Simulation summary

Task: estimate the r²SCAN result for monoclinic copper zinc silicon sulfide (Pc).
Answer: lattice constant a 6.112 Å, lattice constant b 6.369 Å, lattice constant c 9.573 Å, density 4.037 g/cm³, mean distance to the nearest neighbour 2.201 Å and β of the conventional cell 129.6 °
When it is measured, a = 6.134 Å (synchrotron powder X-ray diffraction, on the paper's own axes). When Cu2ZnSiS4 (wurtz-stannite, Pmn21) is measured, the density is 3.968 g/cm³ (300 K, X-ray).

Task: estimate the GGA-PBEsol result for triclinic InPS₂Se₂ (P1) (remark: without LO-TO splitting).
Answer: highest zone-center phonon 520 cm⁻¹

Task: estimate the GGA-PBEsol result for ScIn2AlN4 (C2/m).
Answer: static dielectric constant 41

Task: estimate the r²SCAN result for Ti3Co4Zn (R-3m).
Answer: volume 13 Å³ per atom

Task: estimate the HSE result for IrPt3 (Pm-3m) (remark: doubtful).
Answer: mean Fermi velocity 4.235 10⁵ m/s

Q: What does r²SCAN give for monoclinic Cs₄H₄SeS₃ (Cm)?
A: The mean electronic relative permittivity is 2.727 and the long-wavelength refractive index (mean over directions) is 1.651.

Q: What does r²SCAN give for tetragonal CaPdNiP₂ (I4̄m2) (+2.4% uniaxial strain parallel to [001])?
A: The volume is 16 Å³ per atom.

Q: What does r²SCAN+SOC give for Ba3SnS4 (Pmm2)?
A: The hole mass (harmonic mean over directions) is 0.606 m_e.

Q: What does HSE give for rhombohedral InGa₃PSb₃ (R3m)?
A: The calculated band gap is 0.5 eV.

Task: estimate the WC result for tetragonal ordered Cd₀.₅Zn₀.₅Se (I4̄2d) (remark: doubtful: it includes the strain energy of another functional's geometry).
Answer: formation energy -0.6 eV per atom

Task: estimate the GGA-PBEsol result for IrCu (P4/nmm).
Answer: elastic constant C13 199.6 GPa, elastic constant C33 263.8 GPa, elastic constant C44 150.9 GPa, Drude plasma energy (mean over directions) 4.896 eV, Drude plasma energy (in the basal plane) 4.811 eV and Drude plasma energy (along c) 5.060 eV

Q: What does r²SCAN give for Ta5Pt (C2/m) (-0.75% biaxial strain in the (100) plane)?
A: The volume is 17 Å³ per atom.

Q: What does r²SCAN give for orthorhombic NaTl₃Br₄ (Cmmm) (+1% uniaxial strain parallel to [010])?
A: The lowest optical phonon at the zone centre (negative if imaginary) is 22.90 cm⁻¹, the mean electronic relative permittivity is 4.100 and the long-wavelength refractive index (mean over directions) is 2.025.

Q: What does r²SCAN give for trigonal ZrPd₂O₆ (P3̄1m)?
A: The hole mass (harmonic mean over directions) is 1.436 m_e.

Q: What does LDA give for rhombohedral In₂Ga₂AlSb₅ (R3m) (remark: doubtful: it includes the strain energy of another functional's geometry)?
A: The formation energy is -0.1 eV per atom.

Q: What does LC-ωPBE give for TeBr3 (Cm) (at 1 GPa)?
A: The calculated smallest direct gap is 7.300 eV.

Task: estimate the HSE result for rhombohedral cadmium hafnate (R3̄) (at the lattice parameters of MgHfO₃).
Answer: calculated band gap 5.3 eV

Q: What does r²SCAN give for trigonal AuCuCoSn (P3m1) (P = 15 GPa)?
A: The change in volume is -9.662 %.

Task: estimate the MVS result for Ti3InC (Cmmm) (on the lattice of Ti3InN).
Answer: density of states within about 0.2 eV of the Fermi level 0.512 states/eV per atom

Q: What does HSE06+D3 give for orthorhombic sulphur dioxide (P2₁2₁2₁) (remark: doubtful: two programs disagree under rVV10)?
A: The lattice constant a is 4.309 Å and the lattice constant c is 8.829 Å.

Task: estimate the PET-OMAD-S (machine-learned potential) result for tetragonal Ca₂BeN₂ (I4/mmm).
Answer: volume 14 Å³ per atom

Q: What does SevenNet-l3i5+D3(BJ) (machine-learned potential) give for chalcopyrite magnesium silicon arsenide (I4̄2d) ((001) plane strained biaxially by -1.5%)?
A: The energy relative to the unstrained cell is 1.795 meV/atom and the mean in-plane stress, positive in tension is -0.826 GPa.

Q: What does GGA-PBEsol give for orthorhombic InGa₂P₂As (Imm2)?
A: The hole mass (harmonic mean over directions) is 0.134 m_e, the shear modulus (Hill average) is 41.45 GPa, the Young's modulus (Hill average) is 104.5 GPa, the Poisson's ratio (Hill average) is 0.261 and the Vickers hardness (empirical estimate) is 6.259 GPa.

Task: estimate the r²SCAN result for FeCo2Mg4 (I4/mmm) (remark: doubtful: it relaxed to a cell whose proportions differ from the given one's by over 8%).
Answer: elastic constant C13 53.15 GPa, elastic constant C33 93.44 GPa, elastic constant C44 56.82 GPa, largest spin moment on one atom 2.838 μB, Poisson's ratio (Hill average) 0.247 and longitudinal speed of sound in a polycrystal 5.589 km/s